Computed values

Crystal  Space group  Case  measured  Functional  Remark  Result
Ga2PAs  P3m1  -  -  DFT-LDA  -  hole conductivity effective mass (directional harmonic mean) 0.150 m_0; isotropic shear modulus μ (Hill approximation) 50.76 GPa; aggregate Young's modulus Y (VRH) 126.2 GPa; single-crystal elastic constant C11 158.4 GPa; single-crystal elastic constant C12 48.76 GPa
CoFeNi  No. 44  +3% (001) biaxial strain  unstrained Fe0.3333Co0.3333Ni0.3333 (alloy, Fm-3m): saturation moment per atom 1.7 μB (5 K, SQUID magnetometry)  r²SCAN+rVV10  -  magnetic moment 1.8 μ_B/atom
MnNaO2  No. 2  under 4.5 GPa pressure  MnNaO2 (P-1) at ambient pressure: ordered moment 2.92 μB (for Mn, neutron powder diffraction)  HSE03  -  highest spin moment of any atom 3.735 μ_B
SSeV  No. 156  +1.6% (0001) biaxial strain  -  PBE+D3(BJ)  -  magnetic moment 0.2 μ_B/atom
SnC  R3m  -  -  PET-OMat-S (machine-learned potential)  -  V/N 17 Å3/atom
C2Co3Fe3Zn2  No. 99  -  -  GGA-PBE  -  magnetic moment 0.5 μ_B/atom
ordered Sn0.25Ge0.5Si0.25  No. 8  ordering with Cm symmetry, 50% of pairs unlike  -  revTPSS  -  computed electronic band gap 0.0 eV
Ca2O4Sn  No. 55  [001] axis strained uniaxially by -1%  unstrained Ca2O4Sn (Pbam): band gap 5.05 eV  PBE+D3  -  computed minimum vertical band gap 2.632 eV
C4Ta2TiV  No. 10  biaxially strained by +2% in the (010) plane, cell otherwise fixed  -  GGA-PBEsol  -  mean density of states in a window of roughly ±0.2 eV centred on E_F 0.408 states/eV per atom; E_strain 17.88 meV per atom; mean in-plane stress σ_∥ (positive = tensile) 13.95 GPa
SeSiSr3  No. 156  under 2 GPa pressure  -  GGA-PBEsol  -  electron band mass 0.27 m_0
Cu6GaSi  Pmm2  -  -  GGA-PBEsol  -  mean density of states in a window of roughly ±0.2 eV centred on E_F 0.272 states/eV per atom
Al3As4B2Sb  No. 8  -  -  DFT-LDA  doubtful: it includes the strain energy of another functional's geometry  ΔE_f 0.1 eV/atom
Ge2O7Sc2  No. 227  -0.8% (111) biaxial strain  -  rigid-ion Morse (force field)  -  V/N 10 Å3/atom
Li2ZnOSe  P4/mmm  +1.2% uniaxial strain along [100]  -  GGA-PBE  -  lowest optical phonon frequency at Γ (imaginary shown as negative) -39.55 1/cm
Rh2CdSn  Fm-3m  at 7.5 GPa  -  vdW-DF2  -  mean density of states in a window of roughly ±0.2 eV centred on E_F 0.674 states/eV per atom; average v_F 3.683 10⁵ m/s
Cd2HgZn2S5  Cm  +1% uniaxial strain along [010]  -  Stillinger-Weber (force field)  -  E_strain 0.702 meV per atom; tension-positive uniaxial stress 1.039 GPa
CuS2Sb  No. 160  -  CuS2Sb (Pnma): formation enthalpy -126.9 kJ/mol (powder, 298 K, EMF with a Cu+ solid electrolyte)  revTPSS  doubtful: it includes the strain energy of another functional's geometry  ΔE_f 0.1 eV/atom
Li2MgPb  Fm-3m  -  -  MACE-MPA-0 (machine-learned potential)  without LO-TO splitting  highest phonon wavenumber at q = 0 (without LO–TO splitting) 283 1/cm
CHf2N  No. 166  -2% (0001) biaxial strain  -  GGA-PBEsol  -  lattice strain perpendicular to the (0001) planes 1.254 %
Cu2Se2Tl  No. 139  -2.4% (100) biaxial strain  -  GGA-PBE  -  computed electronic band gap 0.0 eV
AgCCd2Cl  No. 25  Pmm2 ordered phase  -  r²SCAN  -  cell parameter a 4.436 Å; cell parameter along the b axis 4.559 Å; unit cell dimension c 4.558 Å; crystal density 6.849 g/cm³; mean nearest-neighbour distance 2.435 Å
hexagonal BaO3Ti  No. 194  -  volume 13.21 Å³/atom (296 K, diffraction)  optB88-vdW  -  V/N 14 Å3/atom
CuInO6Sn2  No. 25  [001] axis strained uniaxially by -1.2%  -  GGA-PBEsol  -  V/N 14 Å3/atom
CrPS4  C2/m  no spin  CrPS4 (C2/m): optical gap 1.4 eV (optical absorption edge)  HSE  -  computed minimum vertical band gap 0.246 eV
CTa  No. 187  fixed TaN cell  -  DFT-LDA  -  mean density of states in a window of roughly ±0.2 eV centred on E_F 0.685 states/eV per atom; average v_F 4.309 10⁵ m/s
Bi2InS6Sb  No. 160  -  -  rVV10  -  ΔE_f -0.5 eV/atom
NbW3Se4Te4  Pm  +4.5% shear strain between [010] and [100]  -  PBE+D3(BJ)  doubtful  mean density of states in a window of roughly ±0.4 eV centred on E_F 0.319 states/eV per atom
alpha-PbO2-type GeO2  No. 60  -  GeO2 (rutile-type, P42/mnm): highest zone-centre phonon 873 cm⁻¹ (300 K, micro-Raman spectroscopy)  GGA-PBEsol  without LO-TO splitting  highest phonon wavenumber at q = 0 (without LO–TO splitting) 784 1/cm
ordered Mg0.25Cd0.5Zn0.25Se  No. 8  -  -  GGA-PBEsol  -  hole conductivity effective mass (directional harmonic mean) 0.278 m_0
Al2Ge2La  No. 164  -  a = 4.297, c = 7.013 Å (powder, X-ray diffraction)  GGA-PBEsol  -  cell parameter a 4.286 Å; unit cell dimension c 6.947 Å; crystal density 5.081 g/cm³; mean nearest-neighbour distance 2.666 Å
LiMn3Fe2O8  R3m  at 3 GPa  -  GGA-PBEsol  -  cell parameter a 5.696 Å; unit cell dimension c 13.89 Å; crystal density 5.252 g/cm³; mean nearest-neighbour distance 1.899 Å
AlAsIn2Sb2  No. 44  -  -  GLLB-SC  -  computed minimum vertical band gap 0.445 eV